DFT results

NaPt3Cd2H (P4/mmm)
functional: DFT-r2SCAN
atomic volume: 14.9 A^3/atom

tetragonal NaZrHO2 (P4mm, No. 99)
functional: r2SCAN+rVV10
lowest optical phonon frequency: 118 1/cm
highest Γ-point phonon frequency including LO–TO splitting: 1745 1/cm
vibrational frequency of sodium moving in phase with its own copies: 172 1/cm

CdI2-type Zn(OH)2
functional: DFT-r2SCAN
calculated bandgap energy: 3.13 eV

tetragonal Ba2IrNbO6 (P4/mmm, No. 123)
functional: r2SCAN, of the electrons alone
refractive index (RI): 2.661
birefringence δ: 0.357

ThNF (P4/nmm)
functional: DFT-HSE06
total magnetic moment per atom: 0.00 μB per atom

rhombohedral Na2Ni3S4 (R-3m, No. 166)
functional: DFT-r2SCAN
remark: without LO-TO splitting
highest phonon wavenumber at q = 0 (without LO–TO splitting): 388 1/cm

MnF3 (C2/c), temperature: 300
functional: r2SCAN+U
remark: without scattering by spins
lattice thermal conductivity along the most conductive direction at 300 K (BTE, r2SCAN+U): 5.93 W m-1 K-1
directionally averaged isotopically pure lattice thermal conductivity κ_lat at 300 K from the Boltzmann transport equation with r²SCAN+U: 4.63 W m-1 K-1
κph,a (300 K, r2SCAN+U BTE): 4.63 W m-1 K-1
κ_lat,b (300 K, BTE, r²SCAN+U): 3.34 W m-1 K-1
phonon thermal conductivity in the c direction at 300 K from the BTE with r2SCAN+U force constants: 5.35 W m-1 K-1

rhombohedral KSb(PO4)2 (R-3, No. 148)
functional: DFT-r2SCAN
calculated Kane energy parameter of the lowest vertical band-to-band transition: 0.06 eV

orthorhombic Li2SrNi2N2 (Cmmm, No. 65)
functional: r2SCAN+rVV10, from the Fermi surface
⟨ħω_p⟩: 4.71 eV

monoclinic CaB2O4 (C2, No. 5)
functional: r2SCAN+rVV10
atomic volume: 10.8 A^3/atom
observed: CaB2O4 (Pccn): volume = 10.35 Å³/atom (diffraction)

triclinic TiNbSbO6 (P-1, No. 2)
functional: an independent-particle absorption spectrum (r2SCAN, shifted to HSE06's gap)
birefringence (λ = 589 nm): 0.125
n at 589 nm: 2.45
calculated optical absorption edge minus bandgap: 0.03 eV

triclinic Na4LiMg2AlF12 (P-1, No. 2)
functional: DFT-r2SCAN
formation energy: -3.46 eV atom⁻¹

rhombohedral GaSbO3 (R3m, No. 160)
functional: r2SCAN, of the electrons alone, at long wavelengths
birefringence δ: 0.098
refractive index (RI): 2.160

tetragonal Li3SbTe8 (I4/mmm, No. 139)
functional: r2SCAN+rVV10
atomic volume: 28.2 A^3/atom

hexagonal YCuSi (P-6m2, No. 187)
functional: DFT-PBEsol
electron-phonon resistivity at 300 K: 30.3 μΩ cm

Pb2GaNbO6 (R3m)
functional: DFT-r2SCAN
formation energy: -2.05 eV atom⁻¹